Calculated properties

We ran rigid-ion Morse (force field) on O2Sn (#61) and found that its B0 is 190 GPa. Experimentally, O2Sn (cassiterite, P42/mnm) has a bulk modulus of 218 GPa (isothermal).
When CoSi2TaZr (#119) is calculated with r2SCAN, the B0 is 167 GPa.
We ran rVV10 on 6R-TaSe2 (R3m) (at 3 GPa) and found that its atomic volume is 21.6 Å^3/atom. When TaSe2 (P63/mmc) at ambient pressure is measured, the volume is 21.67 Å³/atom (diffraction).
When pyrite-type GeN2 (-3% [111] uniaxial strain) is calculated with PET-MAD-S 1.6 (machine-learned potential), the atomic volume is 8.4 Å^3/atom.
We ran B3LYP on Pb5S3SnTe3 (#156) (+1.2% [0001] uniaxial strain) and found that its calculated E_gap is 1.14 eV.
We ran PBEsol on Heusler-type Mn3Si (+1% biaxial strain parallel to (001)) (remark: doubtful) and found that its orbital magnetic moment of the most magnetic element is 0.012 μB, its total energy per atom referenced to zero strain is 1.840 meV per atom and its mean in-plane normal stress in the tension-positive convention is 2.905 GPa.
We ran BEEF-vdW on Ir7Ni3 (#12) (+2.25% equibiaxial strain in (001), other strain components zero) and found that its electronic density of states near the Fermi level (within about 0.2 eV) is 1.451 states/eV per atom, its spin polarization near the Fermi level is -1.01 % and its max. atomic spin moment ms is 0.537 μB.
When Br2Fe2O4Sr3 (#139) is calculated with PET-OMat-S (machine-learned potential), the elastic constant C44 is 11.65 GPa, the Poisson's ratio (Voigt–Reuss–Hill average) is 0.242, the longitudinal acoustic velocity (polycrystalline average) is 3.836 km/s, the polycrystalline transverse sound velocity is 2.239 km/s and the Debye temperature from elastic constants is 275.5 K.
When Co3FeNi3 (#160) is calculated with SevenNet-0 (machine-learned potential), the B0 is 68 GPa.
When 3R-S2Ta (-1% biaxial strain parallel to (0001)) is calculated with BEEF-vdW, the electronic density of states near the Fermi level (within about 0.2 eV) is 0.786 states/eV per atom, the mean carrier speed at the Fermi energy is 2.542 10⁵ m/s, the total energy per atom referenced to zero strain is 3.275 meV per atom and the mean in-plane normal stress in the tension-positive convention is -2.467 GPa.
We ran r2SCAN on CoHfSi (#62) (+2% equibiaxial strain in (010), other strain components zero) and found that its nearest-neighbor distance averaged over all atoms is 2.459 Å, its shortest Co nearest-neighbour distance is 2.330 Å and its first-shell Co bond distance (max.) is 2.502 Å.
When BiPd8Sn2 (#12) (-0.8% [100] uniaxial strain) is calculated with PBEsol, the atomic volume is 16.5 Å^3/atom.